Computed values

## AuCuK₂O₄ (Amm2, orthorhombic)
PBEsol results
remark: doubtful
static relative permittivity: 6.7

## CdP2 (I4122)
PBEsol results
lowest optical-branch frequency at the BZ center (negative for an imaginary mode): 64.21 1/cm
orientation-averaged phonon thermal conductivity at room temperature: 5.038 W/mK
lattice thermal conductivity perpendicular to the c axis at room temperature: 4.091 W/mK
κ_ph ∥ c at room temperature: 6.933 W/mK
isotopically pure lattice thermal conductivity κ_pure at room temperature, averaged over x, y and z: 5.116 W/mK
measured: CdP2 (P43212): thermal conductivity 15 W/(m K) (single crystal, 300 K)

## T′-CuLa₂O₄, biaxially strained by +1% in the (001) plane
PBEsol results
phonon-limited basal-plane resistivity at room temperature: 23.34 μΩ·cm
dimensionless electron–phonon coupling λ_el-ph: 0.201
electron mean free path λ (300 K): 11.15 nm

## CSi9 (R3m)
LDA results
theoretical band gap: 0.00 eV

## SnAgBaNaTe₂S₂ (C2, monoclinic)
rev-vdW-DF2 results
mean atomic volume: 29.5 Å^3/atom

## Ga₂Ag₂SeTe₃ (C2, monoclinic)
PBEsol results
lowest optical-branch frequency at the BZ center (negative for an imaginary mode): 29.05 1/cm

## NiIrSr₂O₆ (I4/m, tetragonal)
r2SCAN results
formation enthalpy: -1.93 eV per atom

## HfPdGe (F-43m)
PBE0 results
theoretical band gap: 1.44 eV